C26H18N4Ni (Cmc21): calculated and measured properties

Volume: calculated: r²SCAN+rVV10 9.03 Å³/atom; DFT (LDA) 8.536 Å³/atom; rVV10 9.195 Å³/atom | lab: 9.38 Å³/atom (150 K, diffraction)